Formula; Space group; Theory; Result; expt.
BaZnIn2Ge; Imm2; r²SCAN; "quadrupole coupling size (Zn) 7.32 MHz; highest NQR line (Zn) 2.03 MHz; field gradient Vzz (Ge) -2.92 ×10²¹ V/m²; field gradient's asymmetry (Ge) 0.37; quadrupole coupling size (Ge) 13.9 MHz; highest NQR line (Ge) 2.28 MHz"; -
Al8 Cu4 Th1; #139; r²SCAN; "permittivity at 633 nm (ε1) -11; permittivity at 633 nm (ε2) 28"; -
LaSe2Br2; P-1; r²SCAN+rVV10; "nearest neighbours (Se–Se) 2.26 Å; nearest neighbours (La–Br) 2.99 Å"; -
Mg3 Sn8 Sr3; #71; r²SCAN; "width of hyperbolic range 0.00 eV; mean interband ε2 from 800 to 2500 nm 37"; -
La5 Te7; #12; r²SCAN+rVV10; states at the Fermi level 0.17 per eV per atom; -
Mo2 Si5 Ti4; #72; r²SCAN; "shear modulus 124 GPa; Young's modulus 304 GPa; Poisson ratio 0.22; density 5.45 g/cm³; hydrostatic bulk modulus 182 GPa; universal anisotropy index 0.04"; -
RbNaSrBr4; P21/m; r²SCAN+rVV10 shifted to the HSE06 gap; "refractive index at long wavelengths 1.67; electronic permittivity 2.79; refractive index at 589 nm 1.70; birefringence at long wavelengths 0.020; birefringence at 589 nm 0.021; Abbe number 35"; -
wurtz-stannite AgCd2GaSe4; -; r²SCAN; r2SCAN gap without the coupling 1.02 eV; band gap = 1.7 eV (293 K, optical absorption edge)
O3 Ti1 Zn1; #36; HSE; computed band gap 4.07 eV; O3 Ti1 Zn1 (R-3): band gap = 3.1 eV
Br8 Ce1 Pu3; #12; r²SCAN+rVV10; "sizes of spin moments (with spin-orbit coupling, Ce) 1.45 μB; sizes of spin moments (with spin-orbit coupling, Pu) 5.18 μB"; -
LaCe3Ac4N8; R-3m; r²SCAN; "sizes of spin moments (with spin-orbit coupling, Ce) 0.52 μB; net spin moment (with spin-orbit coupling) 1.94 μB per formula unit"; -
C7H9Cl2GaN; #12; r²SCAN+rVV10 shifted to the HSE06 gap; "refractive index at long wavelengths 1.73; electronic permittivity 2.98; refractive index at 589 nm 1.76; birefringence at long wavelengths 0.200; birefringence at 589 nm 0.228; Abbe number 27"; -
Dy1 Ga2 Ni1; #63; r²SCAN; "wavelength (dip in reflectance) 400 nm; reflectance (dip in reflectance) 43 %"; -
Ag1 Cl6 Os1; #84; r²SCAN; "energy above hull 0.0 meV/atom; cohesive energy 3.01 eV/atom; density 4.19 g/cm³; formation energy with spin-orbit coupling -0.659 eV/atom"; -
Fe1 Pt3 Sc2 Si4; #115; r²SCAN; sizes of spin moments (with spin-orbit coupling, Fe) 2.21 μB; -
K3AuGe4; Pmmn; r²SCAN; "hole mass (along c) 0.20 m_e; hole mass (along a) 1.8 m_e; hole mass (along b) 40 m_e"; -